Within GGA-PBEsol, YRu4Si6 in I-42m (-1.5% uniaxial strain along [110]) is found to have a cell volume per atom of 15.8 Å³ per atom.

In the lab, unstrained VCo3 (P6/mmm) shows a volume of 11.21 Å³/atom (diffraction). L12 VCo3 ((111) plane strained biaxially by +2%) was studied in PET-MAD-S 1.6 (machine-learned potential), where its cell volume per atom equals 10.8 Å³ per atom.

In2GaAlN4 in Imm2 ((001) plane strained biaxially by +2%) was studied in GFN1-xTB (tight binding), where its cell volume per atom equals 15.3 Å³ per atom.

Within GGA-PBEsol, La4AgS7 in C2/m is found to have a cell volume per atom of 24.1 Å³ per atom.

In the lab, Sc2O3 (Ia-3) shows a volume of 11.89 Å³/atom (296 K, diffraction). Sc2O3 in R-3c was studied in SevenNet-0 (machine-learned potential), where its cell volume per atom equals 11.9 Å³ per atom.

Mg2Cd2S3Se in Cmm2 was studied in GGA-PBEsol, where its cell volume per atom equals 24.5 Å³ per atom.

As measured, NiWO4 (P2/c) has a volume of 10.65 Å³/atom (diffraction). Within HISS, wolframite-type NiWO4 (remark: not the ground state) is found to have a cell volume per atom of 10.6 Å³ per atom.

TaHg5 in P4/mmm was studied in GGA-PBEsol, where its cell volume per atom equals 21.2 Å³ per atom.

Mn3Co3Ni4 in P3m1 was studied in GGA-PBEsol, where its cell volume per atom equals 10.3 Å³ per atom.

Measurements on unstrained C2H6N10O2 (P-1) find a volume of 8.73 Å³/atom (153 K, diffraction). C2H6N10O2 in P-1 ((001) plane strained biaxially by -2%) was studied in r²SCAN+D4, where its cell volume per atom equals 8.4 Å³ per atom.

Within r²SCAN, Ru3GaGe2 in P6_3/mmc is found to have a cell volume per atom of 16.6 Å³ per atom.

Ba3Mg3In2Ga in P-62m was studied in r²SCAN+SOC, where its cell volume per atom equals 32.7 Å³ per atom.

Ni8AgAu3 in P-6m2 was studied in PET-OMat-S (machine-learned potential), where its cell volume per atom equals 13.4 Å³ per atom.

SrMg3PbN4 in Cm was studied in PET-OMat-S (machine-learned potential), where its cell volume per atom equals 15.1 Å³ per atom.

Within r²SCAN, CsRb2ReO4 in I-4 is found to have a cell volume per atom of 22.2 Å³ per atom.

Within r²SCAN+D3(BJ), Re3Se4Te2 in P3m1 (at 3 GPa) is found to have a cell volume per atom of 21.4 Å³ per atom.

WS3 in Pm-3m was studied in GFN1-xTB (tight binding), where its cell volume per atom equals 25.4 Å³ per atom.

Within HSE, Ni5AgCu4Sn2 in Cm is found to have a cell volume per atom of 13.1 Å³ per atom.

Within LAK, TiRhAgSn in F-43m is found to have a cell volume per atom of 17.6 Å³ per atom.

Y3TiO6 in R3 was studied in CHGNet 0.3.0 (machine-learned potential), where its cell volume per atom equals 13.7 Å³ per atom.

As measured, unstrained BaP2O4H4 (Ccce) has a volume of 13.64 Å³/atom (296 K, diffraction). Within rev-vdW-DF2, BaP2O4H4 in Ccce (+1% uniaxial strain along [001]) is found to have a cell volume per atom of 13.3 Å³ per atom.

Within SevenNet-l3i5 (machine-learned potential), Sc3FeGa3Ge2 in P-62m ((10-10) plane strained biaxially by -2%) is found to have a cell volume per atom of 16.9 Å³ per atom.

Ba3CoC4 in C2/m was studied in r²SCAN, where its cell volume per atom equals 20.9 Å³ per atom.

Cr6AgSe8 in R-3 was studied in LDA, where its cell volume per atom equals 16.8 Å³ per atom.